DFT results

Task: estimate the r2SCAN+rVV10 result for HfTaSe<sub>4</sub> [C2/m].
Answer: ΔE<sub>f</sub> -1.20 eV/atom

Q: What does r2SCAN give for the Heusler Pd<sub>2</sub>ZrIn(331) surface?
A: The surface energy γ is 1.54 J m-2.

Q: What does r2SCAN give for the Nb<sub>3</sub>P<sub>4</sub>S<sub>3</sub>(211) surface [Im-3m]?
A: The surface energy γ is 0.64 J m-2.

Q: What does r2SCAN give for the Sc<sub>2</sub>AlSi<sub>2</sub>(100) surface [P4/mbm] (another cut of the same face)?
A: The surface energy γ is 1.41 J m-2.

Task: estimate the r2SCAN result for Sr<sub>4</sub>TiTe<sub>2</sub>O<sub>12</sub> [P4/m].
Answer: net spin moment 0.00 μ_B/atom

Q: What does r2SCAN give for CdP<sub>2</sub>O<sub>6</sub> (cadmium metaphosphate) [I-4]?
A: The calculated energy band gap is 4.73 eV.

Q: What does r2SCAN give for the ZrZn<sub>2</sub>Al(110) surface [P4/mmm]?
A: The E<sub>vac</sub> − E<sub>F</sub> is 4.10 eV.

Q: What does r2SCAN give for Y<sub>2</sub>Zr<sub>3</sub>C<sub>4</sub> [R-3m]?
A: The ΔE<sub>f</sub> is -0.78 eV/atom.

Q: What does r2SCAN give for the HfBe(010) surface [Cmcm]?
A: The surface energy γ is 1.78 J m-2.

Task: estimate the r2SCAN+rVV10 result for 2H-silicon carbide.
Answer: V/N 10.3 Å³/atom
Experiment gives SiC (P63mc) a volume of 10.34 Å³/atom (diffraction).

Q: What does PBE give for the BaPt(20-21) surface [P-6m2] (remark: may be polar)?
A: The surface energy γ is 0.31 J m-2.

Q: What does r2SCAN+rVV10 give for (NH<sub>4</sub>)<sub>2</sub>Zn<sub>2</sub>P<sub>6</sub>O<sub>18</sub>·8H<sub>2</sub>O [P-1]?
A: The hole polaron level above the VBM is 3.66 eV and the stabilisation energy of the self-trapped hole relative to the delocalised hole is 1.34 eV.

Q: What does r2SCAN give for the Sm<sub>2</sub>PtGe<sub>3</sub>(111) surface [Pmm2]?
A: The surface energy γ is 0.92 J m-2.

Q: What does HSE06 give for Rb<sub>3</sub>TaS<sub>4</sub> [P-42<sub>1</sub>c]?
A: The calculated energy band gap is 3.66 eV.

Q: What does r2SCAN+rVV10 give for CeThO<sub>4</sub> [P4/mmm]?
A: The net spin moment is 0.00 μ_B/atom.

Q: What does r2SCAN give for Th<sub>2</sub>As<sub>2</sub>N [Cmcm]?
A: The ΔE<sub>f</sub> is -1.43 eV/atom.

Task: estimate the r2SCAN result for IrCu<sub>8</sub> [I4/mmm].
Answer: volumetric mass density 10.93 g cm⁻³, formation energy ΔE<sub>cp</sub> relative to the most competing phases 43 meV/atom, cohesive energy per atom 4.21 eV/atom and electronic density of states at the Fermi level N(E<sub>F</sub>) 0.41 per eV per atom

Q: What does r2SCAN give for Cs2Na3InO4 [Ibam]?
A: The V/N is 19.7 Å³/atom.

Q: What does our DFT code (PBE, 216 sites) give for NV⁻ in 3C-SiC with side C and back C at (+2, +2, 0)% strain?
A: The longitudinal zero-field splitting is 747.8 MHz, the transverse zero-field splitting E is 277 MHz and the isotropic part of the ¹³C hyperfine tensor at C1 is 62.4 MHz.

Q: What does r2SCAN give for YZnAsO [P4/nmm]?
A: The static permittivity ε<sub>s</sub> in the screened Coulomb potential of a point charge is 24.9.

Task: estimate the VASP (PBEsol with hybrid band edges) result for CuScO<sub>2</sub>:Mg ([Mg] = 10^20.3 cm⁻³, growth temperature 1100 °C, anion share 0.5, Cu share 1) (remark: in holes, at the solubility limit).
Answer: log₁₀(doping limit/cm⁻³) 19.32

Q: What does LDA give for Co<sub>2</sub>FeGe [Fm-3m]?
A: The V/N is 10.8 Å³/atom.

Q: What does r2SCAN give for andalusite (Al<sub>2</sub>SiO<sub>5</sub>)?
A: The net spin moment is 0.00 μ_B/atom.

Task: estimate the r2SCAN result for Cs2PtAs2 [Cmcm].
Answer: volumetric mass density 5.89 g cm⁻³, formation energy ΔE<sub>cp</sub> relative to the most competing phases -25 meV/atom and cohesive energy per atom 3.21 eV/atom

Task: estimate the r2SCAN result for Sc<sub>2</sub>Pt<sub>2</sub>Hg [P4mm].
Answer: ΔE<sub>f</sub> -1.01 eV/atom

Q: What does r2SCAN give for YNiGe<sub>2</sub> [Cmcm]?
A: The ΔE<sub>f</sub> is -0.74 eV/atom.

Q: What does r2SCAN+rVV10, against HSE06's band edges give for the H interstitial (Hᵢ) in In₂ThI₆ [P2₁/c]?
A: The donor CTL below the CB minimum is 1.94 eV, the H<sub>i</sub> acceptor level above the VBM is 1.00 eV and the deepest defect level measured from the nearest band edge is 1.00 eV.

Task: estimate the PBEsol rigid separation result for TiN on 2.1 nm HfO2 and 0.7 nm SiO2, cap plane with 1 Al and 2 Zr, oxygen plane with 3 vacant, contact plane with 4 vacant.
Answer: ideal work of separation 9.54 J m-2

Q: What does r2SCAN give for RbNaPd<sub>4</sub>P<sub>4</sub> [Amm2]?
A: The net spin moment is 0.00 μ_B/atom.

Task: estimate the r2SCAN result for LaFe2P2 [I4/mmm].
Answer: volumetric mass density 6.14 g cm⁻³, formation energy ΔE<sub>cp</sub> relative to the most competing phases 7 meV/atom, cohesive energy per atom 4.92 eV/atom and electronic density of states at the Fermi level N(E<sub>F</sub>) 0.43 per eV per atom

Task: estimate the r2SCAN result for Na<sub>2</sub>SnF<sub>6</sub> (sodium hexafluorostannate) [P4<sub>2</sub>/mnm].
Answer: calculated direct band gap 6.20 eV

Q: What does r2SCAN give for Sc<sub>2</sub>PdSi [Pmmn]?
A: The calculated energy band gap is 0.00 eV.